Formula; Space group; Case; Method; Remark; top zone-centre optical mode [1/cm]; experiment
anatase TiO₂; I4₁/amd; +3% biaxial strain in the (001) plane, other dimensions held; DFT-PBEsol; without LO-TO splitting; 543; unstrained TiO2 (anatase, I41/amd): highest zone-centre phonon 639 cm⁻¹ (powder, Raman)
niningerite (MgS); -; +2.25% biaxial strain in the (111) plane; PBE+D3(BJ); without LO-TO splitting; 233; unstrained MgS (Fm-3m): highest zone-centre phonon 240 cm⁻¹ (infrared spectroscopy)